[PET-OMAD-S (machine-learned potential)] KInTe₂ (No. 140): V/N = 33.3 Å³ per atom [experiment: volume = 33.53 Å³/atom (diffraction)]
[vdW-DF-cx] SnPbS₂(110) surface (No. 123), 5.9 Å film (remark: doubtful: it includes the strain energy of another functional's geometry): γ_surf = 0.27 J m⁻²
[r2SCAN+D4] θ-Al2O3 (C2/m), (001) surface, 16.4 Å film: ionization potential = 6.90 eV
[PBEsol] boron thiophosphate (No. 82): formation energy from the elements = -0.33 eV atom⁻¹
[PBE] cubic Ag2O (Pn-3m), neutral Ag vacancy, 24-atom cell: average outward movement of the atoms coordinating the defect site = -0.131 Å, displacement d_max of the most displaced host atom = 0.131 Å
[MACE-MPA-0 (machine-learned potential)] GeSiN2O (P21): formation energy from the elements = -1.19 eV atom⁻¹
[PBE] HfTi₂Co₃Ge₂Si (No. 6) (remark: doubtful: it includes the strain energy of another functional's geometry): ΔH_mix relative to Ti₃Co₃Ge₂Si (P3) and Hf₃Co₃Ge₂Si (P3) = 1.009 meV/atom
[PBE] BeZnO₂ (No. 156), Bi_Zn (site 1 of 3), 1 in 12 (remark: doubtful): net spin magnetisation per cell = 0.116 μ_B, maximum local spin moment = 0.020 μ_B